Computed values

formula & space group & system & expt. & functional & remark & result \\
\hline
Li$_2$CdSiO$_4$ & C222$_1$ & +1.5% uniaxial strain along [001] & - & DFT (PBE) & - & lattice parameter a 7.456 Å; b-axis lattice constant 8.041 Å; lattice constant c 6.485 Å; density ρ 3.731 g/cm^3; mean distance to the closest neighbouring atom 1.803 Å; shortest bond length from Cd to its first coordination sphere 2.171 Å \\
MgZn$_2$O$_3$ & P3m1 & -2.4% biaxial strain in the (0001) plane & - & rigid-ion Morse (force field) & - & strain energy 7.905 meV/atom; average of the two in-plane principal stresses (tension taken as positive) -4.669 GPa \\
Bi2Te3 & - & sheet, +2.25% biaxial strain in its plane & - & DFT (PBE) & - & electron affinity χ 4.8 eV \\
B2 PtMn & Pm$\bar{3}$m & - & PtMn (P4/mmm): volume 13.79 Å³/atom (diffraction) & r2SCAN meta-GGA & not the ground state & average volume per atom 15 Å^3/atom \\